crystal & symmetry & system & method & remark & result & expt. \\
\hline
MgZnO2 & P-4m2, No. 115 & - & SevenNet-l3i5 (machine-learned potential) & - & ΔEf -2.02 eV per atom & - \\
In6Se5S & - & two-dimensional crystal, strained -1% along both in-plane axes & GGA-PBE & - & average electron effective mass 0.20 m₀ & - \\
Sr2HfTiO6 & P4/mcc, No. 124 & - & GGA-PBEsol & - & ΔEf -3.38 eV per atom & - \\
PbPTe3 & P2_1/c, No. 14 & - & PET-OMat-S (machine-learned potential) & - & V/N 33.2 Å³ per atom & - \\
Na2SiO3 (sodium metasilicate) & Cmc2_1, No. 36 & -1.2% equibiaxial strain in (010) & HSE06@PBE & - & theoretical lowest direct bandgap 6.050 eV & - \\
Mo2GaC MAX phase & - & - & r²SCAN & - & average DOS within approximately ±0.2 eV of the Fermi level 0.537 states/eV per atom & - \\
B2NAs & P-4m2 & on the lattice of B2NP & GGA-PBE & - & lowest zone-centre optic mode frequency (negative when imaginary) 296.2 cm-1 & - \\
LaGe2TaO6 & P4/mmm, No. 123 & - & GGA-PBE & doubtful: it includes the strain energy of another functional's geometry & ΔEf -1.59 eV per atom & - \\
Pb2OTe & P-4m2, No. 115 & - & rev-vdW-DF2 & - & ΔEf -0.15 eV per atom & - \\
In2Ga2AlSb5 & Imm2, No. 44 & - & GGA-PBE & - & ΔEf -0.14 eV per atom & - \\
La7Ir3 & P63mc & - & GGA-PBE & - & V/N 29.8 Å³ per atom & - \\
LiCuS & P6_3/mmc, No. 194 & +1% equibiaxial strain in (0001) & LDA (VWN) & - & average electron effective mass 0.14 m₀ & - \\
BaSeO4 (barium selenate) & F-43m, No. 216 & - & GGA-PBE & - & V/N 19.4 Å³ per atom & BaSeO4 (Pnma): volume = 15.65 Å³/atom (diffraction) \\
GaAl2P3 & Cc, No. 9 & - & GGA-PBE & - & energy difference ΔE with respect to the Imm2 ordered configuration -0.026 meV atom⁻¹ & - \\
ZnHfF6 & Fm-3m & - & LDA & doubtful: it includes the strain energy of another functional's geometry & ΔEf -3.46 eV per atom & - \\
LiOH (lithium hydroxide) & P4/nmm, No. 129 & - & r2SCAN+D4 & - & average electron effective mass 0.67 m₀ & - \\
L10 NiFe & - & -1.5% equibiaxial strain in (001) & GGA-PBEsol & - & average DOS within approximately ±0.2 eV of the Fermi level 0.639 states/eV per atom; average vF 4.462 10⁵ m/s; spin polarisation near the Fermi level -23.60 %; highest spin magnetic moment among all atomic sites 2.451 Bohr magnetons; strain-induced change in total energy 4.374 meV atom⁻¹; average in-plane stress (σxx + σyy)/2 (tensile > 0) -4.580 GPa & unstrained Fe0.5Ni0.5 (alloy, Fm-3m): ordered moment = 2.54 μB (single crystal, for Fe, 300 K, disordered, neutron scattering) \\
In3O4Br & P4/mmm, No. 123 & - & GGA-PBE & doubtful & average DOS within approximately ±0.2 eV of the Fermi level 0.025 states/eV per atom & - \\
LaIn3 & Pm-3m, No. 221 & - & GGA-PBEsol & - & V/N 26.0 Å³ per atom & - \\
Ti2CoCu & P4/mmm, No. 123 & +0.5% equibiaxial strain in (100) & GGA-PBEsol & - & V/N 13.3 Å³ per atom & - \\
GeSi3O8 & C2, No. 5 & -2.4% equibiaxial strain in (001) & GGA-PBEsol & - & harmonic mean of the directional hole effective masses 2.411 m₀; strain-induced change in total energy 3.645 meV atom⁻¹; average in-plane stress (σxx + σyy)/2 (tensile > 0) -1.264 GPa & - \\
Mn2FeNi3 & Pmmm, No. 47 & +2.25% shear deformation between [010] and [100] & MEAM (force field) & doubtful: it relaxed to a cell whose proportions differ from the given one's by over 8% & strain-induced change in total energy 1.508 meV atom⁻¹; shearing stress (τ) 1.837 GPa & - \\
spinel zinc thiochromite & Fd-3m, No. 227 & - & r2SCAN+rVV10 & - & harmonic mean of the directional hole effective masses 1.810 m₀; highest spin magnetic moment among all atomic sites 2.756 Bohr magnetons & - \\
TaP (tantalum phosphide) & P-6m2, No. 187 & +1.2% equibiaxial strain in (0001) & r²SCAN & without LO-TO splitting & maximum zone-center phonon frequency (no LO-TO splitting) 363 cm-1 & unstrained TaP (I41md): highest zone-centre phonon = 411 cm⁻¹ (single crystal, Raman at room temperature) \\